OFR2 gives Na2PbCdCl6 (R3) (+0.5% uniaxial strain along [1-100]) a calculated bandgap energy of 3.6 eV.
HSE06 gives CdSnAsSb (R3m) (on the lattice of ZnSnAsSb) (remark: doubtful) a calculated bandgap energy of 0.3 eV.
HSE06 predicts that Sr2Pt3Ge (R-3m) has a calculated bandgap energy of 0.0 eV.
HISS+SOC gives intermetallic Nb$_{4}$PdAg (Cmmm, No. 65) a calculated bandgap energy of 0.0 eV.
HSE06 gives ordered HgS$_{0.5}$Te$_{0.5}$ (R3m, No. 160) a calculated bandgap energy of 0.0 eV.
HSE06 gives BiFeB$_{2}$O$_{6}$ (R$\bar{3}$, No. 148) (on the lattice of YFeB2O6) a calculated bandgap energy of 2.9 eV.
SCAN+rVV10 predicts that BaSrAu$_{4}$O$_{4}$ (barium strontium gold oxide) (I$\bar{4}$m2, No. 119) has a calculated bandgap energy of 1.7 eV.
MS2 gives Cs2NaInCl6 (Fm-3m) (on the lattice of Cs2AgInCl6) a calculated bandgap energy of 3.7 eV. When unstrained Cs2NaInCl6 (Fm-3m) is measured, the optical gap is 4.9 eV (powder, UV-vis absorption).
HSE06 predicts that MgLu3C (Pm-3m) (on the lattice of MgY3C) has a calculated bandgap energy of 0.0 eV.
optB88-vdW gives ScAl$_{5}$N$_{6}$ (scandium aluminum nitride) (P3m1, No. 156) (-3% biaxial strain in the (0001) plane) a calculated bandgap energy of 2.9 eV.
PBEsol+D3 gives BeZnSe2 (P-4m2) (-1% uniaxial strain along [001]) a calculated bandgap energy of 2.3 eV.
r2SCAN+SOC gives In$_{2}$Al$_{2}$AsSb$_{3}$ (R3m, No. 160) a calculated bandgap energy of 0.0 eV.
rSCAN gives HfTiRu2 (Fm-3m) (+2.4% biaxial strain in the (001) plane, other dimensions held) a calculated bandgap energy of 0.0 eV.
AM05 predicts that Ba$_{2}$Y$_{2}$O$_{5}$ (barium yttrium oxide) (C2/m, No. 12) has a calculated bandgap energy of 3.0 eV.
DD-RSH-CAM+SOC predicts that LuMoO$_{4}$Br (P$\bar{1}$, No. 2) (+1.6% uniaxial strain along [001], other dimensions held) has a calculated bandgap energy of 4.4 eV.
DD-r2SCANH+SOC predicts that strontium hafnate (SrHfO$_{3}$) (Cmcm, No. 63) (+3% biaxial strain in the (001) plane, other dimensions held) has a calculated bandgap energy of 5.7 eV. Measurements on unstrained SrHfO3 (cubic perovskite, Pm-3m) find a band gap of 6.1 eV.
HSE06 predicts that RbKNaAs (rubidium potassium sodium arsenide) (F$\bar{4}$3m, No. 216) has a calculated bandgap energy of 1.1 eV.
HSE06 gives LaYCu$_{2}$S$_{4}$ (lanthanum yttrium copper sulfide) (P$\bar{3}$m1, No. 164) a calculated bandgap energy of 3.0 eV.
LDA gives Cu$_{5}$Ge (copper germanide) (Cmmm, No. 65) a calculated bandgap energy of 0.0 eV.
HSE06 gives CaGeP$_{2}$O$_{8}$ (C2/m, No. 12) a calculated bandgap energy of 6.3 eV.
HSE06 gives 2H-molybdenum ditelluride (+2.25% uniaxial strain along [1-100], other dimensions held) a calculated bandgap energy of 1.1 eV. In the lab, unstrained MoTe2 (2H, P63/mmc) shows a band gap of 1.0 eV.
MS0 gives TiVGe (titanium vanadium germanide) (P4/nmm, No. 129) a calculated bandgap energy of 0.0 eV.
HSE06 gives CaCd$_{2}$Zn$_{2}$Te$_{5}$ (calcium cadmium zinc telluride) (Imm2, No. 44) a calculated bandgap energy of 1.9 eV.
HSE06 predicts that Y$_{3}$GeSe$_{2}$ (C2/m, No. 12) has a calculated bandgap energy of 0.0 eV.
r²SCAN gives intermetallic Mo$_{4}$Pt$_{3}$Ir (Cmm2, No. 35) a calculated bandgap energy of 0.0 eV.
r²SCAN gives Tl2VF6 (Fm-3m) (-0.8% uniaxial strain along [111]) (remark: doubtful: the run may have ended in a false, metastable or unconverged electronic or spin state) a calculated bandgap energy of 0.0 eV.
DD-RSH-CAM gives GaAl$_{4}$PAs$_{4}$ (Imm2, No. 44) a calculated bandgap energy of 2.3 eV.
r2SCAN0 predicts that PbAl$_{2}$Si$_{2}$O$_{8}$ (P$\bar{3}$, No. 147) has a calculated bandgap energy of 6.8 eV.
PBEsol+D3(BJ) gives Ca$_{2}$MgSe$_{3}$ (calcium magnesium selenide) (P$\bar{3}$m1, No. 164) a calculated bandgap energy of 2.2 eV.
r²SCAN gives CdY$_{2}$ScN (cadmium yttrium scandium nitride) (P4/mmm, No. 123) (on the lattice of MgY2ScN) a calculated bandgap energy of 0.0 eV.
HSE06 gives Ti2Pt2GeSi (R3m) a calculated bandgap energy of 1.7 eV.
r2SCAN+D3(BJ)-ATM predicts that CN$_{6}$O (Pnma, No. 62) has a calculated bandgap energy of 4.1 eV.